{"formula": "TaGe", "sg": "Fm-3m", "xc": "PBE", "formation energy per atom [eV per atom]": 0.13}
{"formula": "Pt3Zn3Sb2", "sg": "#25", "case": "at 2 GPa", "xc": "PBEsol", "cell volume per atom [Å3/atom]": 16.7}
{"formula": "K2NiF4-type Sr2MoO4", "case": "+1.6% biaxial strain in the (100) plane, other dimensions held", "xc": "PBEsol", "average nearest-neighbor distance [Å]": 2.140, "shortest O–X distance (X in the first shell) [Å]": 1.938, "maximum first-shell O–neighbour separation r_max [Å]": 2.115}
{"formula": "gamma′-Fe4C", "sg": "Pm-3m", "xc": "PBE", "formation energy per atom [eV per atom]": 0.10}
{"formula": "MgRuO3", "sg": "#15", "xc": "r2SCAN+rVV10", "computed band gap [eV]": 0.00}
{"formula": "Bi2Ga2Al2O9", "sg": "Pbam", "xc": "PBEsol", "formation energy per atom [eV per atom]": -2.15}
{"formula": "Y2Mg3Zn5", "sg": "#38", "xc": "r²SCAN", "crystallographic density Dx [g/cm³]": 4.712, "average nearest-neighbor distance [Å]": 2.669, "unit-cell parameter a [Å]": 5.973, "cell length b [Å]": 6.505, "length of lattice vector c [Å]": 10.48, "d_avg (Zn site to first-shell neighbours) [Å]": 2.677}
{"formula": "V3As2Se3", "sg": "#189", "xc": "PBE", "total magnetic moment per atom [μ_B/atom]": 0.43}
{"formula": "Fe3Pt4Ni5", "sg": "#47", "xc": "PBEsol", "total magnetic moment per atom [μ_B/atom]": 1.13}
{"formula": "MoVTe4", "case": "2D form", "xc": "LDA", "vacuum work function [eV]": 5.15}
{"formula": "RuAl2", "sg": "#139", "case": "-0.5% uniaxial strain along [100]", "xc": "PBE", "cell volume per atom [Å3/atom]": 14.0}
{"formula": "SnV4Ge5", "sg": "#82", "xc": "PET-OMAD-S (machine-learned potential)", "formation energy per atom [eV per atom]": 0.14}
{"formula": "TaNO", "sg": "#12", "xc": "r²SCAN", "electron band mass [mₑ]": 1.19}
{"formula": "BaS", "sg": "Pm-3m", "xc": "GW (G0W0@LDA)", "computed direct band gap [eV]": 2.932, "observed": "BaS (phase not stated): smallest direct gap = 3.94 eV (2 K, at X)"}
{"formula": "Al2B2N3P", "sg": "P3m1", "xc": "PBE+D3(BJ)", "cell volume per atom [Å3/atom]": 9.7}
{"formula": "Sr2Ca2As2O", "sg": "#35", "case": "-1% biaxial strain in the (100) plane", "xc": "PET-OMAD-S (machine-learned potential)", "cell volume per atom [Å3/atom]": 24.1}
{"formula": "Ge3Si3N8", "sg": "#6", "xc": "PET-OMat-S+D3(BJ) (machine-learned potential)", "cell volume per atom [Å3/atom]": 11.4}
{"formula": "InAlO3", "sg": "#148", "xc": "PBEsol", "electron band mass [mₑ]": 0.27}
{"formula": "TlCuI3", "sg": "P63/mmc", "xc": "PBEsol", "formation energy per atom [eV per atom]": -0.41}
{"formula": "Co2CuSn", "sg": "#216", "case": "at 1.5 GPa", "xc": "PBEsol", "cell volume per atom [Å3/atom]": 12.8}
{"formula": "zinc-blende indium monophosphide", "sg": "#216", "xc": "SCAN", "cell volume per atom [Å3/atom]": 25.5, "observed": "volume = 25.27 Å³/atom (diffraction)"}
{"formula": "Cu6InSn", "sg": "P4/mmm", "xc": "MACE-MPA-0 (machine-learned potential)", "G_VRH [GPa]": 39.17, "modulus of elasticity (Hill average) [GPa]": 105.1, "C11 [GPa]": 147.2, "C12 [GPa]": 92.91, "C13 [GPa]": 92.52, "C33 [GPa]": 147.1}
{"formula": "WMoS4", "sg": "R3m", "xc": "SevenNet-l3i5+D3(BJ) (machine-learned potential)", "cell volume per atom [Å3/atom]": 17.3}
{"formula": "Au2In6Sn", "sg": "P-3m1", "xc": "r²SCAN", "unit-cell parameter a [Å]": 4.700, "length of lattice vector c [Å]": 24.32, "crystallographic density Dx [g/cm³]": 8.579, "average nearest-neighbor distance [Å]": 2.883, "shortest Sn–X distance (X in the first shell) [Å]": 3.001, "maximum first-shell Sn–neighbour separation r_max [Å]": 3.344}
{"formula": "SrBaZr2O6", "sg": "#123", "xc": "LDA (VWN)", "computed direct band gap [eV]": 3.411}
{"formula": "CsLi2Cl3", "sg": "#63", "xc": "r²SCAN", "computed direct band gap [eV]": 6.309}
{"formula": "WTiO4", "sg": "#65", "case": "+1.5% shear strain between [010] and [100]", "xc": "PBE", "computed band gap [eV]": 0.00}
{"formula": "SrPbRu2O6", "sg": "#51", "case": "Pmma order with 67% unlike pairs", "xc": "LDA", "total magnetic moment per atom [μ_B/atom]": 0.24}
{"formula": "Bi3SbTe6", "case": "2D form, +3% biaxial strain in its plane", "xc": "PBE+D3(BJ)", "remark": "doubtful", "EA [eV]": 4.03}
{"formula": "In2GaSb3", "sg": "P3m1", "xc": "r²SCAN", "cell volume per atom [Å3/atom]": 33.1}
{"formula": "Al3InN4", "sg": "Pm-3m", "case": "-3% uniaxial strain along [110], other dimensions held", "xc": "LDA", "average nearest-neighbor distance [Å]": 2.080, "shortest In–X distance (X in the first shell) [Å]": 2.080, "maximum first-shell In–neighbour separation r_max [Å]": 2.112}
{"formula": "AgAl", "sg": "P-6m2", "case": "+1.6% biaxial strain in the (0001) plane", "xc": "PET-OMat-S (machine-learned potential)", "E_strain [meV per atom]": 3.241, "mean in-plane normal stress in the tension-positive convention [GPa]": 1.894}